* 2H-cadmium(II) iodide (No. 164), two-dimensional crystal, 4-layer slab: PBE+D3(BJ) hole effective mass (harmonic mean over directions) 0.603 m_0
* ordered MgSn0.25Ge0.25Si0.5N2 (No. 1), V_Si[0] center (site 1 of 2), supercell of 32 atoms: DFT-PBEsol total spin moment per cell 2 μ_B, max. atomic spin moment ms 0.552 μ_B
* NiZnAl4 (No. 97): MACE-MPA-0 (machine-learned potential) VRH shear modulus G 41.68 GPa, Young's modulus (Voigt–Reuss–Hill average) 110.8 GPa, C11 164.1 GPa, C12 91.05 GPa, C13 66.25 GPa, C33 194.2 GPa
* D0a NbNi3(100) slab, film thickness 6.3 Å: DFT-PBEsol surface energy σ 2.4 J/m²
* ordered Cs0.5K0.5HF2(100) slab (No. 97), film thickness 8.9 Å: DFT-PBEsol slab thickness between the outermost nuclei 7.032 Å
* infinite-layer CaCuO2: DFT-PBE mean density of states in a window of roughly ±0.4 eV centred on EF 0.183 states/eV per atom
* α-LiH2N (No. 82), V_H[0] center (site 1 of 2), supercell of 32 atoms: DFT-PBEsol total spin moment per cell 1 μ_B
* Sb2STe2 (No. 160), two-dimensional crystal, 2-layer slab: BLYP (remark: doubtful) electron affinity 3.6 eV
* CaMgC2N4 (C2/m), (010) surface, 8.6 Å film: DFT-PBEsol average nearest-neighbor distance 1.487 Å, slab thickness between the outermost nuclei 7.021 Å, minimum atomic pair distance r_min 1.228 Å
* V2CN(110) slab (No. 123), film thickness 6.2 Å: DFT (LDA) work function Φ 4.4 eV
* CoNiAs2 (P-3m1), (11-20) surface, 9.0 Å film: DFT-PBEsol (remark: doubtful: it includes the strain energy of another functional's geometry) surface energy σ 1.3 J/m²
* InGa2AsSb2 (No. 156), As_In[0] center, supercell size: 24 atoms, reference: pure elements: MACE-MPA-0 (machine-learned potential) energy of formation 0.8 eV
* ordered Sn0.5Si0.25Ge0.25O2 (No. 1): revPBE formation energy referenced to the C2 phases of SnSiO4 and SnGeO4 6.523 meV per atom
* rock-salt GeC (Fm-3m), (001) surface, 10.9 Å film: DFT-PBEsol work function Φ 4.6 eV
* C54 titanium disilicide(001) slab (No. 70), film thickness 10.6 Å: DFT-PBEsol surface energy σ 2.1 J/m²
* ordered Zr0.25Ti0.75O2 (No. 21), V_O[0] center (site 1 of 3), supercell size: 36 atoms, reference: pure elements: DFT-PBE energy of formation 4.5 eV
* TiSSe (No. 186): DFT (LDA) (remark: doubtful: it includes the strain energy of another functional's geometry) E_f -1.3 eV per atom
* wurtzite zinc sulphide: DFT-PBE V/N 20 A^3/atom [experiment: volume = 19.81 Å³/atom (diffraction)]
* B1 niobium monocarbide, N_i[0] center, supercell size: 32 atoms, reference: pure elements: DFT-PBE energy of formation 3.6 eV
* HfIr3, (111) film, about 9 Å thick, with Zr for the outermost Hf: DFT-PBEsol work function Φ 4.9 eV
* rock-salt HfN (Fm-3m), neutral N interstitial, 32-atom cell: DFT (LDA) mean density of states in a window of roughly ±0.4 eV centred on EF 0.283 states/eV per atom
* ordered GaTe0.5Se0.5 (No. 160), two-dimensional crystal, 1-layer-thick film: rVV10 computed minimum direct band gap 1.056 eV [experiment: GaTe0.5Se0.5 (alloy, monoclinic, C2/m): band gap = 1.8 eV (nanostructure, photoluminescence)]
* ordered Ga0.5Al0.5Sb(11-20) slab (No. 160), film thickness 6.6 Å: DFT-PBE electron affinity 4.7 eV
* aluminium phosphide, thin film exposing the (110) face, approx. thickness 12 Å, N instead of the outermost P: DFT-PBE electron affinity 4.2 eV
* ordered YSc1.5Al0.5N3(010) slab (No. 12), film thickness 14.6 Å: DFT (LDA) electron affinity 2.4 eV
* silicon dioxide(110) slab (No. 82), film thickness 18.8 Å: optB88-vdW valence band maximum below the vacuum level 8.3 eV [experiment: SiO2 (amorphous): ionisation energy = 9.4 eV]
* PdNi3(010) slab (No. 11), film thickness 7.2 Å: SevenNet-l3i5 (machine-learned potential) surface energy σ 1.9 J/m²
* HfTaTe4 (No. 10), two-dimensional crystal, 1-layer-thick film: DFT (LDA) mean density of states in a window of roughly ±0.2 eV centred on EF 0.539 states/eV per atom
* Ga3Al3As5Sb (No. 156), Sn_Al center (site 2 of 3), substituted fraction x = 1/12: DFT-PBE lattice constant a 4.142 Å, c 20.29 Å, average distance from the impurity site to the 4 nearest atoms 2.679 Å, change in cell volume per atom 1.484 %
* ordered Si0.5Sn0.5 (No. 156): SevenNet-0 (machine-learned potential) E_f 0.2 eV per atom
* Ga2AlAsSb2 (No. 156): DFT (r2SCAN) lattice constant a 4.252 Å, c 10.37 Å
* NbSi2C3 (No. 156), B_C center (site 2 of 6), dopant: B, 16.7%: DFT (LDA) lattice constant a 3.145 Å, c 16.26 Å, average distance from the impurity site to the 4 nearest atoms 2.070 Å, change in cell volume per atom 1.741 %